L12 Pt3Ni (Pm-3m) (+6.75% shear strain between [110] and [001]) was studied in PBEsol, where its net moment equals 0.29 μB per atom.
Zr₃HfZn₄ (No. 123) was studied in r2SCAN+SOC, where its density of states within about 0.2 eV of the Fermi level equals 0.245 states/eV per atom.
Within r2SCAN+rVV10, InPd (No. 194) is found to have an energy of formation of -0.49 eV per atom. In the lab, InPd (Pm-3m) shows a formation enthalpy of -0.6364 eV/atom (powder, 320 K, liquid-tin solution calorimetry).
Within WC, MgCdGe2P3As (P1) is found to have a hole mass (harmonic mean over directions) of 0.200 m_e and an energy of mixing from Cd2Ge2P3As and Mg2Ge2P3As in the C2 structure of -1.562 meV/atom.
Within HSE06+BSE, strontium carbide (No. 12) (fixed CaC₂ cell) is found to have a binding energy of the lowest direct exciton of 0.648 eV and a refractive index at 589 nm with excitons of 2.095.
La₂AgAuO₆ (No. 6) was studied in MACE-MPA-0 (machine-learned potential), where its energy of formation equals -2.00 eV per atom.
Within PET-MAD-S 1.6+D3(BJ) (machine-learned potential), LiYCl₄ (No. 12) is found to have a bulk modulus of 18 GPa.
InCuSn (F-43m) was studied in PBEsol (remark: without LO-TO splitting), where its top optical phonon equals 148 cm⁻¹.
Within LDA, Fe₂Ni₂Al (No. 166) is found to have a net moment of 1.21 μB per atom.
luzonite-type InGa3P4 (P-43m) was studied in PBEsol0, where its computed smallest direct gap equals 2.707 eV.
Within PBEsol, Cd₄ZnSeTe₄ (No. 119) (remark: without LO-TO splitting) is found to have a top optical phonon of 182 cm⁻¹.
Within DSH, zinc-blende beryllium selenide (No. 216) (P = 5 GPa) is found to have a computed band gap of 3.92 eV. In the lab, BeSe (F-43m) at ambient pressure shows a band gap of 4.2 eV.